monoclinic V$_2$ZrS$_2$Se$_4$ in C2/m | rVV10 | magnetic moment 0.23 μ_B/atom
tetragonal Mn$_4$Fe in I4/m, 8 GPa | MS-B86bl | magnetic moment 0.00 μ_B/atom
cubic InFeMn$_2$ in F-43m, in the unit cell of Mn$_2$FeAl | r2SCAN meta-GGA | magnetic moment 2.20 μ_B/atom
cubic Fe$_2$MnSi in Fm-3m, ε_[001] = -0.75%, uniaxial | AM05 | magnetic moment 0.75 μ_B/atom; vs experiment: unstrained Fe2MnSi (L2_1, Fm-3m): saturation moment per atom = 0.583 μB
EuLaPd2Sb2 in P-3m1 | DFT (PBEsol) | magnetic moment 1.11 μ_B/atom
manganese aluminum boride MAB phase, (001)-plane biaxial strain: +1% | DFT-LDA | magnetic moment 0.14 μ_B/atom
cubic TaCrBa$_2$O$_6$ in Fm-3m | HSE06 hybrid DFT (remark: not the ground state) | magnetic moment 0.30 μ_B/atom
tetragonal SRO in I4/mcm | HSE06 hybrid DFT | magnetic moment 0.40 μ_B/atom; vs experiment: SrRuO3 (orthorhombic): saturation moment per atom = 0.28 μB (low temperature)
Heusler TiCo2Al in Fm-3m | DFT (PBEsol) | magnetic moment 0.24 μ_B/atom; vs experiment: saturation moment per atom = 0.185 μB
orthorhombic Au$_3$Fe in Pmmn, in the unit cell of TaAu$_3$ | r2SCAN-L | magnetic moment 0.81 μ_B/atom; vs experiment: unstrained Au3Fe (alloy, Fm-3m): saturation moment per atom = 0.725 μB
tetragonal Cu$_3$Rh$_2$ in I4/mmm, 8 GPa | r2SCAN+D3(BJ)-ATM (remark: doubtful) | magnetic moment 0.32 μ_B/atom
monoclinic Rh$_2$Ir$_2$Fe in Cm | SOGGA (remark: not the ground state) | magnetic moment 0.54 μ_B/atom
monoclinic CrLi$_2$OCl$_5$ in Cm | r2SCAN meta-GGA | magnetic moment 0.11 μ_B/atom
monoclinic CrCoCu$_2$O$_4$ in C2/m, +2.4% (001) biaxial strain, out-of-plane dimension fixed | HISS | magnetic moment 0.00 μ_B/atom
monoclinic Ga$_2$MnS$_2$O$_2$ in C2 | DFT-LDA (remark: not the ground state) | magnetic moment 0.71 μ_B/atom
cubic MnZr$_3$O in Pm-3m | DFT (PBEsol) | magnetic moment 0.52 μ_B/atom